compound & symmetry & case & method & remark & result & expt. \\
\hline
orthorhombic ScNi$_2$Pd$_4$ & #51 & - & r2SCAN & - & density 9.86 g/cm³; energy above competing phases 39 meV/atom; cohesive energy 4.72 eV/atom; states at Fermi level 0.60 per eV per atom & - \\
hexagonal VS (vanadium(II) sulfide) & #194 & - & DFT (HSE06) & - & band gap of the HSE06 run from which G0W0 starts 2.70 eV & - \\
tetragonal ZrFe$_5$Ge & #129 & - & r2SCAN & - & magnetic moment 1.88 μB/atom & - \\
orthorhombic Sr$_2$Ru$_2$O$_7$ & #46 & - & r2SCAN & - & largest atomic moment 1.44 μB; magnetisation 0.00 T; lead of parallel spins over the best other order -107 meV per magnetic atom & - \\
triclinic Sr$_7$Ga$_4$HfTa$_4$O$_{24}$ & #1 & - & r2SCAN & - & volume 12.5 Å³/atom & - \\
monoclinic Ag$_3$ScZrTe$_5$ & #11 & - & r²SCAN+rVV10 & - & magnetic moment 0.00 μB/atom & - \\
tetragonal ordered Mg$_{0.25}$Cd$_{0.75}$S & #121 & - & r2SCAN & - & volume 24.6 Å³/atom & - \\
orthorhombic Cu$_2$TiO$_4$ & #74 & - & r²SCAN+U & - & calculated band gap 0.00 eV & - \\
Mo2O3 & R-3c & - & r²SCAN+U & - & formation energy -1.93 eV/atom & - \\
tetragonal Sr$_4$ScO$_5$ & #87 & - & r2SCAN & the magnetic order is undecided & largest atomic moment 0.02 μB; magnetisation 0.05 T; size of the spin polarisation at Fermi level 5 % & - \\
orthorhombic SmGdCrNiSi$_4$ & #59 & - & r2SCAN & - & Young's modulus 179 GPa & - \\
triclinic Co$_2$Sb$_2$O$_5$ & #2 & - & r²SCAN+U+rVV10 & - & formation energy -1.28 eV/atom & - \\
W2MnB4 & Immm & (112) surface & r2SCAN & - & surface energy 2.03 J/m2 & - \\
tetragonal LiMgZnCoMn$_2$O$_8$ & #78 & - & r²SCAN+U & - & shear modulus 73 GPa; Young's modulus 190 GPa & - \\
epsilon-InSe & P-6m2 & - & G0W0 with spin-orbit coupling & - & calculated band gap 1.39 eV & band gap 1.31 eV (4 K, near-band-edge photoluminescence peak) \\
Cs2HgS2 & Cmmm & - & HSE06 & - & calculated band gap 2.98 eV & - \\
rhombohedral CaYNTe & #160 & - & r²SCAN+rVV10 & - & bulk modulus 83 GPa & - \\
orthorhombic YZr$_2$Te$_3$ & #44 & - & r²SCAN+rVV10 & - & formation energy -1.20 eV/atom & - \\
trigonal Cr$_2$Mn$_3$H$_5$ & #164 & - & r2SCAN & - & bulk modulus 80 GPa & - \\
orthorhombic InZr$_2$SiN$_5$ & #62 & - & r2SCAN & - & magnetic moment 0.00 μB/atom & - \\
monoclinic Bi$_2$ZnTiO$_6$ (bismuth zinc titanate) & #3 & - & r²SCAN+D4 & - & volume 18.9 Å³/atom & - \\
Na7AgPd4Te7Se & Cm & - & r2SCAN & - & calculated band gap 0.46 eV & - \\
monoclinic Rb$_3$Fe$_2$GaO$_6$ & #4 & - & r2SCAN & - & magnetic moment 0.00 μB/atom & - \\
Sr2CoPdO4 & P2/m & - & r²SCAN+U & - & density 6.08 g/cm³; energy above competing phases 59 meV/atom & - \\